{"formula": "Mo5W2N7", "sg": "#187", "case": "+1% biaxial strain parallel to (0001)", "xc": "GGA-PBEsol", "mean atomic volume [Å³/atom]": 10.1}
{"formula": "SiGe7", "sg": "Pmm2", "case": "-1% biaxial strain in the (100) plane", "xc": "GGA-PBE", "mean atomic volume [Å³/atom]": 23.1}
{"formula": "HfZr", "sg": "P-6m2", "case": "-1% biaxial strain in the (0001) plane", "xc": "SevenNet-l3i5 (machine-learned potential)", "mean atomic volume [Å³/atom]": 22.9}
{"formula": "Mo3VTe2S6", "sg": "#6", "case": "under uniaxial strain of +0.8% in the [100] direction", "xc": "r2SCAN+D3(BJ)", "mean atomic volume [Å³/atom]": 19.9}
{"formula": "CuTa", "sg": "#12", "case": "-1% biaxial strain parallel to (010)", "xc": "GGA-PBE", "mean atomic volume [Å³/atom]": 15.4}
{"formula": "B2 RuAl", "sg": "Pm-3m", "case": "-1.2% uniaxial strain along [110]", "xc": "r²SCAN", "mean atomic volume [Å³/atom]": 13.2, "lab value": "unstrained RuAl (Pm-3m): volume 13.39 Å³/atom (diffraction)"}
{"formula": "Ru2TaTi", "sg": "#225", "case": "at p = 3 GPa", "xc": "r²SCAN", "mean atomic volume [Å³/atom]": 15.0}
{"formula": "VIr3O6", "sg": "#146", "xc": "rev-vdW-DF2", "mean atomic volume [Å³/atom]": 10.9}
{"formula": "WZ InAs", "case": "-4.5% biaxial strain parallel to (0001)", "xc": "r2SCAN+D4", "mean atomic volume [Å³/atom]": 26.4, "lab value": "unstrained InAs (F-43m): volume 27.79 Å³/atom (diffraction)"}
{"formula": "NbTi2Si6", "sg": "C222", "case": "+0.75% uniaxial strain along [010]", "xc": "GGA-PBE", "mean atomic volume [Å³/atom]": 14.4}
{"formula": "GaB5N4As2", "sg": "#38", "xc": "LDA", "mean atomic volume [Å³/atom]": 12.3}
{"formula": "Mo2W", "sg": "#164", "case": "+1% biaxial strain parallel to (0001)", "xc": "optB88-vdW", "mean atomic volume [Å³/atom]": 16.2}
{"formula": "InCsCl2", "sg": "#63", "xc": "GGA-PBEsol", "mean atomic volume [Å³/atom]": 34.1}
{"formula": "CdPbRb2Cl6", "sg": "#123", "case": "at p = 3 GPa", "xc": "PET-MAD-S 1.6 (machine-learned potential)", "mean atomic volume [Å³/atom]": 29.6}
{"formula": "VNbTaC2", "sg": "#160", "case": "under uniaxial strain of +1.5% in the [0001] direction", "xc": "PET-OMAD-S (machine-learned potential)", "mean atomic volume [Å³/atom]": 11.8}
{"formula": "In5BN6", "sg": "#146", "xc": "r²SCAN", "mean atomic volume [Å³/atom]": 13.4}
{"formula": "FePd", "sg": "#221", "xc": "GGA-PBE", "remark": "not the ground state", "mean atomic volume [Å³/atom]": 14.2}
{"formula": "Ga3AlN4", "sg": "P3m1", "xc": "PET-OMat-S (machine-learned potential)", "mean atomic volume [Å³/atom]": 11.5}
{"formula": "TiZrBa2O6", "sg": "#225", "xc": "LAK", "mean atomic volume [Å³/atom]": 14.1}
{"formula": "greenockite (CdS)", "xc": "PET-OMat-S (machine-learned potential)", "mean atomic volume [Å³/atom]": 26.2, "lab value": "volume 25.12 Å³/atom (diffraction)"}
{"formula": "Cu3Au-type Rh3Hf", "xc": "SCAN", "mean atomic volume [Å³/atom]": 14.9, "lab value": "volume 14.96 Å³/atom (diffraction)"}
{"formula": "ordered Mg0.5Zn0.5O", "sg": "#166", "xc": "rigid-ion Morse (force field)", "mean atomic volume [Å³/atom]": 9.3}
{"formula": "HgZnSiTe4", "sg": "I-4", "xc": "PET-OMAD-S (machine-learned potential)", "mean atomic volume [Å³/atom]": 31.3}
{"formula": "AlW3C2", "sg": "#194", "case": "+0.75% biaxial strain parallel to (0001)", "xc": "LDA", "mean atomic volume [Å³/atom]": 12.2}